DFT results

Task: estimate the optB88-vdW result for BaAl₂Ge₂ (barium aluminum germanide) (space group #69).
Answer: V/N 23.9 A^3/atom
In experiments on BaAl2Ge2 (I4/mmm), the volume is 23.56 Å³/atom (diffraction).

Q: What does PBEsol+DMFT give for the (110) surface of Hf₃MnN (hafnium manganese nitride) (space group #63) (9.3 Å thin film)?
A: The largest lasting magnetic moment of any d shell in the paramagnetic regime is 3.551 μ_B and the largest instantaneous d-shell magnetic moment is 3.677 μ_B.

Task: estimate the r2SCAN meta-GGA result for orthorhombic CuO₂Sr.
Answer: DOS within ~0.2 eV of E_F 0.168 states/eV per atom

Task: estimate the GGA-PBEsol result for ZrAl₂Si (zirconium aluminum silicide) (space group #139).
Answer: minimum optical phonon frequency ω_min at the Γ point (imaginary modes negative) 118.4 cm⁻¹

Q: What does HSE06 hybrid DFT give for AlAs₂In₃Sb₂ (112̄0) (space group #156) (8.8 Å thin film)?
A: The electron affinity is 3.60 eV.

Task: estimate the DD-r2SCANH result for a neutral indium vacancy defect (5-fold site) in Cd₂In₂O₅ (cadmium indium oxide) (space group #160) (36 atoms/cell) (remark: doubtful: the k-mesh, or the interpolation on it, may be too coarse).
Answer: calculated width of the largest electronic gap close to E_F 0.566 eV and calculated gap between the highest occupied and lowest unoccupied levels 0.566 eV

Task: estimate the GGA-PBEsol result for As substituting for N in Ti2ZnN (space group P63/mmc) (1 in 8).
Answer: energy of substitution 5.37 eV

Task: estimate the WC result for intermetallic MgYCo₂Cu₂ (space group #44).
Answer: DOS within ~0.4 eV of E_F 0.724 states/eV per atom, spin polarization near the Fermi level -28.23 % and largest local magnetic moment (spin contribution) 1.010 μ_B

Q: What does HSE06 hybrid DFT give for a neutral zinc vacancy defect (site 2 of 4) in SSe₆Zn₇ (space group #44) (28-atom host supercell, chemical potentials taken from the elemental phases) (remark: doubtful: it includes the strain energy of another functional's geometry)?
A: The E_form is 4.48 eV.

Q: What does GGA-PBEsol give for a neutral oxygen vacancy defect in germanium dioxide (GeO₂) (space group #122) (24-atom cell, Ge-rich growth conditions)?
A: The E_form is 0.46 eV.

Task: estimate the r2SCAN-L result for Rh15Ir2Pt19 (space group P-1) (far pair).
Answer: DOS within ~0.4 eV of E_F 1.556 states/eV per atom

Q: What does GGA-PBEsol give for Ga₃N₂P (100) (space group #5) (5.1 Å thin film)?
A: The IP is 5.53 eV.